DFT results

When Pd2In3 [P-3m1] is calculated with optB86b-vdW, the density of states within about 0.2 eV of the Fermi level is 0.326 states/eV per atom.
When the (10-10) facet of platinum chromium antimonide PtCrSb₂ [#164] (d_slab = 3.6 Å) is calculated with MACE-MPA-0 (machine-learned potential), the surface energy is 0.67 J/m².
We ran LDA on a neutral magnesium vacancy defect (VMg) (site 2 of 4) in Mg₄SeTe₃ [#156] (-1% biaxial strain in the (0001) plane of the ordered structure, 32-atom supercell, referenced to the pure elements) (remark: doubtful) and found that its formation energy is 3.83 eV.
When the Ti-Ta-Ru compound TiTaRu₂ [#123] is calculated with GGA-PBEsol, the density of states within about 0.2 eV of the Fermi level is 0.777 states/eV per atom and the mean Fermi velocity is 3.150 10⁵ m/s.
We ran r²SCAN on a zinc atom occupying an aluminum lattice site (ZnAl) in lanthanum aluminum oxide LaAlO₃ [#74] (1 out of 8) and found that its net spin moment of the cell is 1 μB and its largest spin moment on one atom is 0.127 μB.
When a neutral indium vacancy defect (VIn) (site 2 of 2) in indium gallium antimonide In₂GaSb₃ [#156] (24-atom supercell, elemental reference states) is calculated with PBE+D3(BJ) (remark: doubtful: it includes the strain energy of another functional's geometry), the formation energy is 2.16 eV.
We ran PET-OMAD-S (machine-learned potential) on In₂Al₅GaN₂As₆ [#8] and found that its formation energy is -0.36 eV per atom.
We ran PBE+D3(BJ) on rock-salt KCl [Fm-3m] and found that its calculated band gap is 5.21 eV. In experiments on KCl (Fm-3m), the band gap is 8.2 eV.
When the zinc-blende AlN(110) surface (d_slab = 9.3 Å) is calculated with SCAN, the ionization potential is 5.91 eV. As measured, AlN (P63mc) has an ionisation energy of 9.5 eV (air-exposed epitaxial film, unchanged after sputter and anneal, synchrotron ARUPS).
When the TiNb₃C₂N₂(11-20) surface [#187] (d_slab = 4.6 Å) is calculated with r²SCAN, the surface energy is 3.01 J/m².
When spinel ZnIn₂O₄ is calculated with HSEsol, the calculated widest gap near the Fermi level is 2.614 eV and the calculated gap between filled and empty levels is 2.614 eV.
When NbGeCSi [P3m1] is calculated with GGA-PBE, the density of states within about 0.2 eV of the Fermi level is 0.363 states/eV per atom and the mean Fermi velocity is 5.643 10⁵ m/s.
We ran GGA-PBEsol on the Ru-Ni-Al compound RuNiAl₂ [#123] and found that its lattice constant a is 2.975 Å, its lattice constant c is 5.685 Å, its density is 7.055 g/cm³, its mean distance to the nearest neighbour is 2.536 Å and its shortest distance between two atoms is 2.534 Å.
When a neutral Os vacancy in orthorhombic OsB2 [Pmmn] (24-atom cell) is calculated with r²SCAN, the density of states within about 0.4 eV of the Fermi level is 0.220 states/eV per atom.
We ran PBE+D3(BJ) on a sheet of HfTaSe2Te2 [Pm] (2 layers) and found that its density of states within about 0.2 eV of the Fermi level is 0.494 states/eV per atom.
When a nanosheet of InGaSSe [#160] (2L) is calculated with HSE06@PBE, the calculated band gap is 1.93 eV.
When a neutral S vacancy (site 3 of 7) in Sn4S7Se [P1] (24-atom cell, from the pure elements) is calculated with SevenNet-l3i5+D3(BJ) (machine-learned potential), the formation energy is 1.72 eV.
We ran HSE06@PBE on the 2H-SiC(10-10) surface [#186] (H-terminated 10.7 Å slab) and found that its ionization potential is 5.53 eV.
When the (100) facet of W-Mo-Ni compound WMoNi₄ [#12] (d_slab = 11.4 Å) is calculated with GGA-PBEsol, the surface energy is 2.94 J/m².
When a neutral Bi vacancy in Bi2O2Se [I4/mmm] (25-atom cell, from the pure elements) is calculated with SevenNet-l3i5 (machine-learned potential), the formation energy is 3.64 eV.
When SrBiS₂F [#129] is calculated with r²SCAN+D3(BJ), the volume is 22.6 Å³ per atom. In the lab, it shows a volume of 22.98 Å³/atom (300 K, diffraction).
When a film with its surfaces parallel to the (111) planes of Nb-Zn compound NbZn₃ (thickness ≈ 9 Å, Ir substituted for the outermost Zn) is calculated with AM05, the density of states within about 0.2 eV of the Fermi level is 0.728 states/eV per atom.
When CdHgSe2 [P3m1] is calculated with PET-OMat-S (machine-learned potential), the volume is 30.4 Å³ per atom.
We ran GGA-PBEsol on the (010) surface of In2O3 [Pbcn] (5.5 Å film) and found that its mean distance to the nearest neighbour is 2.086 Å, its distance between the film's outermost nuclei is 4.792 Å and its shortest distance between two atoms is 2.009 Å.